Computed values

TcP3 (space group Pnma)
functional: DFT-r2SCAN
mean atomic volume: 15.4 Å³ per atom

Ti3AuN (space group Pm-3m)
functional: DFT-PBEsol
mean atomic volume: 13.7 Å³ per atom

VMoO5 (space group P4/nmm)
functional: DFT-HSE06
mean atomic volume: 14.7 Å³ per atom
expt.: VMoO5 (P4/n): volume 13.30 Å³/atom (diffraction)

CsK2Cu2Cl7 (space group Cmcm)
functional: r2SCAN+rVV10
mean atomic volume: 25.2 Å³ per atom